Calculated properties

Calculations on rutile (titanium dioxide) (+3% biaxial strain in the (001) plane, other dimensions held) with PBEsol yield a computed minimum direct energy gap of 1.851 eV. In experiments on unstrained TiO2 (rutile, P42/mnm), the smallest direct gap is 3.2 eV.
Calculations on Zr₂TiSiO₈ in I4̄m2 with B3LYP yield a computed minimum direct energy gap of 5.450 eV.
Calculations on ordered Al₀.₂₅Ga₀.₇₅N in Pm with HSE06@PBE yield a computed minimum direct energy gap of 3.488 eV. In experiments on Al0.25Ga0.75N (alloy, P63mc), the band gap is 3.95 eV (film, 106 nm, 300 K, spectroscopic ellipsometry).
With GLLB-SC, we obtain for ordered Mg₀.₇₅Cd₀.₂₅F₂ in Pmmm a computed minimum direct energy gap of 8.819 eV.
With PBE, we obtain for W₂MoO₉ in Cmmm (+1% biaxial strain in the (001) plane, other dimensions held) a computed minimum direct energy gap of 0.939 eV.
Calculations on Sn₄Hf₃GeN₈ in Pm (+1% biaxial strain in the (100) plane) with PBE yield a computed minimum direct energy gap of 1.727 eV.
With revTPSS, we obtain for cadmium metastannate (CdSnO₃) in Pnma a computed minimum direct energy gap of 0.973 eV. Measurements on it find a band gap of 3.0 eV (powder).
With HSE06, we obtain for AgTlTe in Pnma a computed minimum direct energy gap of 1.170 eV.